In experiments on LaAl3 (P63/mmc), the density is 4.12 g/cm³ (X-ray density). When LaAl3 (space group Pm-3m) is calculated with DFT-r2SCAN, the ρ is 4.168 g cm⁻³, the mean nearest-neighbour (NN) spacing is 3.140 angstrom, the lattice parameter a is 4.441 angstrom and the shortest Al–X distance (X any atom) is 3.140 angstrom.
When PdBa (space group P6$_3$/mmc, No. 194) is calculated with DFT-r2SCAN, the ρ is 6.497 g cm⁻³, the mean nearest-neighbour (NN) spacing is 3.008 angstrom, the lattice parameter a is 5.103 angstrom, the unit cell dimension c is 5.524 angstrom and the mean bond length between the Pd site and its 2 nearest neighbours is 2.762 angstrom.
We ran DFT-r2SCAN on AuSrO$_2$ (space group R$\bar{3}$m, No. 166) and found that its ρ is 6.609 g cm⁻³, its mean nearest-neighbour (NN) spacing is 2.061 angstrom and its average distance from Sr to its 6 nearest neighbors is 2.507 angstrom.
We ran DFT-PBEsol on LaYCuZn (space group F-43m) and found that its ρ is 6.515 g cm⁻³, its mean nearest-neighbour (NN) spacing is 3.091 angstrom, its lattice parameter a is 7.138 angstrom and its mean bond length between the Cu site and its 8 nearest neighbours is 3.091 angstrom.
We ran DFT-r2SCAN on ordered Al0.5In0.25Ga0.25 (space group P4/mmm) and found that its ρ is 5.241 g cm⁻³, its mean nearest-neighbour (NN) spacing is 2.880 angstrom and its mean bond length between the Al site and its 12 nearest neighbours is 2.992 angstrom.
We ran r2SCAN+rVV10 on CrCuCoS$_4$ (space group P222, No. 16) (remark: doubtful) and found that its ρ is 3.619 g cm⁻³, its mean nearest-neighbour (NN) spacing is 2.166 angstrom, its lattice parameter a is 5.121 angstrom, its b is 5.205 angstrom, its unit cell dimension c is 5.211 angstrom and its average distance from Cu to its 4 nearest neighbors is 2.269 angstrom.
We ran DFT-r2SCAN on AgLiCsCl$_2$I (space group P2$_1$, No. 4) and found that its ρ is 3.756 g cm⁻³, its mean nearest-neighbour (NN) spacing is 2.616 angstrom, its lattice parameter a is 7.717 angstrom, its b is 6.072 angstrom, its unit cell dimension c is 8.814 angstrom and its conventional unit-cell parameter β is 107.4 deg.
Experimentally, Zr2Al (I4/mcm) has a = 6.854, c = 5.501 Å (powder, X-ray diffraction). Experimentally, Zr2Al (phase not stated) has a density of 5.654 g/cm³ (X-ray density). When Zr2Al (space group I4/mcm) is calculated with DFT-r2SCAN, the ρ is 5.513 g cm⁻³, the mean nearest-neighbour (NN) spacing is 2.852 angstrom, the lattice parameter a is 6.832 angstrom, the unit cell dimension c is 5.407 angstrom and the mean bond length between the Al site and its 10 nearest neighbours is 2.882 angstrom.